Simulation summary

With GFN1-xTB (tight binding), we obtain for Al3As4Ga (P-43m) ((001) in-plane biaxial strain of -3%) a volume of 22 Å³ per atom.

With PET-OMat-S+D3(BJ) (machine-learned potential), we obtain for O2Si (P21/c) a lowest optical phonon at the zone centre (negative if imaginary) of 52.95 cm⁻¹.

With HISS, we obtain for Al3As4B2N (R3m) (at the lattice parameters of Ga3B2NAs4) (remark: doubtful) a computed smallest direct gap of 0.529 eV.

Calculations on CaLaSe2 (P4/mmm) with PBEsol yield a density of states within about 0.2 eV of the Fermi level of 0.337 states/eV per atom, a mean Fermi velocity of 6.928 10⁵ m/s, a shear modulus (Hill average) of 35.76 GPa, a Young's modulus (Hill average) of 90.66 GPa, an elastic constant C11 of 110.6 GPa and an elastic constant C12 of 69.28 GPa.

Calculations on Sn2Si3C4Ge (R3m) with PBEsol yield a bulk modulus of 138 GPa.

Calculations on Al5InSb6 (R3) with HSE06 yield a computed band gap of 1.5 eV.

Calculations on CdCl6InRb (P312) with r2SCAN yield a lowest optical phonon at the zone centre (negative if imaginary) of 49.54 cm⁻¹, a mean electronic relative permittivity of 2.635, a long-wavelength refractive index (mean over directions) of 1.623 and a birefringence (extraordinary less ordinary index) of -0.105.

With SevenNet-l3i5 (machine-learned potential), we obtain for Ge2PbSi5 (R3m) a lowest optical phonon at the zone centre (negative if imaginary) of 42.05 cm⁻¹.

With LDA, we obtain for Cu4OSe (P-43m) a volume of 16 Å³ per atom.

Calculations on GeZr2 (P4/nmm) with LDA yield a density of states within about 0.4 eV of the Fermi level of 0.725 states/eV per atom.

With WC, we obtain for Ge2Si3Sn (P3m1) a density of states within about 0.2 eV of the Fermi level of 0.086 states/eV per atom.

With mTASK, we obtain for Al2NP (Pmc21) (under uniaxial strain of -1.5% in the [010] direction) a computed smallest direct gap of 2.103 eV.

Calculations on rhombohedral Al4C3 with r2SCAN yield a volume of 11 Å³ per atom. Measurements on Al4C3 (R-3m) find a volume of 11.42 Å³/atom (diffraction).

With HSE06, we obtain for Ag2BaF8Ti (P2/m) ((100) in-plane biaxial strain of +0.75%) a computed smallest direct gap of 3.870 eV.

With PBEsol, we obtain for BBe2F2O3Rb (R32) a lowest optical phonon at the zone centre (negative if imaginary) of 72.62 cm⁻¹, a mean electronic relative permittivity of 2.250, a long-wavelength refractive index (mean over directions) of 1.500 and a birefringence (extraordinary less ordinary index) of -0.081. Experimentally, BBe2F2O3Rb (R32) has a size of the birefringence of 0.08 (single crystal, at 200 nm).

With PET-OMat-S (machine-learned potential), we obtain for Cu3GaHf2 (R-3m) a formation energy of -0.2 eV per atom.

With r²SCAN+D3(BJ), we obtain for Cl4O4ScV3 (Fmm2) a density of 3.320 g/cm³, a mean distance to the nearest neighbour of 2.106 Å, a lattice constant a of 6.702 Å, a lattice constant b of 7.581 Å, a lattice constant c of 15.89 Å and a mean distance from Sc to its 4 nearest neighbours of 2.084 Å.

Calculations on Ag4CaMg2Sr5 (I4/mmm) (at the lattice parameters of BaSr5Mg2Ag4) with SevenNet-l3i5 (machine-learned potential) (remark: without LO-TO splitting) yield a highest zone-center phonon of 140 cm⁻¹.

With LDA, we obtain for FeGa2Si (P63/mmc) ((0001) in-plane biaxial strain of -3.6%) a density of states within about 0.2 eV of the Fermi level of 0.412 states/eV per atom, an energy relative to the unstrained cell of 44.66 meV/atom and a mean in-plane stress, positive in tension of -16.31 GPa.

Calculations on COTa2 (P4/mmm) (at the lattice parameters of Zr2CO) with r2SCAN yield a density of states within about 0.2 eV of the Fermi level of 0.545 states/eV per atom and a mean Fermi velocity of 5.877 10⁵ m/s.

Calculations on F6RhY (R-3) with PBEsol (remark: doubtful) yield a Poisson's ratio (Hill average) of -0.064 and a hole mass (harmonic mean over directions) of 4.699 m_e.

With SevenNet-0 (machine-learned potential), we obtain for V8Ni3Pd (C2/m) a shear modulus (Hill average) of 30.96 GPa, a Young's modulus (Hill average) of 88.23 GPa, a highest zone-centre vibration of the computed cell of 235.0 cm⁻¹, a Poisson's ratio (Hill average) of 0.425, a longitudinal speed of sound in a polycrystal of 5.705 km/s and a transverse speed of sound in a polycrystal of 2.062 km/s.

With PBEsol+DMFT, we obtain for MoSi2-type AlCr2 (under uniaxial strain of -2% in the [100] direction) a largest lasting moment of a d shell in the paramagnet of 0.266 μB, a largest instantaneous moment of a d shell of 1.940 μB and a mass enhancement of the quasiparticles of 1.315.

With HSE06, we obtain for InTl2 (I4/mmm) (remark: without LO-TO splitting) a highest zone-center phonon of 81 cm⁻¹.

With r²SCAN+SOC, we obtain for AgAuCu2Sn2 (I4mm) a computed band gap of 0.0 eV.

With HSE06, we obtain for K2TiCl6 (P-3m1) a computed smallest direct gap of 3.358 eV.

With HSE06, we obtain for Cu2Ga2SeTe3 (C2) a lowest optical phonon at the zone centre (negative if imaginary) of 59.02 cm⁻¹.

With r2SCAN, we obtain for AgInTe2 (I-42d) (under uniaxial strain of +0.75% in the [110] direction) a volume of 34 Å³ per atom. In experiments on unstrained AgInTe2 (I-42d), the volume is 33.02 Å³/atom (diffraction).

With r²SCAN+SOC, we obtain for CdHg3S3Te (Pmn21) a formation energy of -0.4 eV per atom.

Calculations on GeIr2PY (I4mm) with AM05 yield a volume of 16 Å³ per atom.

Calculations on MgS4TeZn4 (R3m) with HSE06 yield a computed smallest direct gap of 1.294 eV and a hole mass (harmonic mean over directions) of 0.327 m_e.

With OFR2, we obtain for CNNb2 (Imm2) a density of states within about 0.4 eV of the Fermi level of 0.507 states/eV per atom and an energy of mixing from NbN and NbC in the P-6m2 structure of -30.23 meV/atom.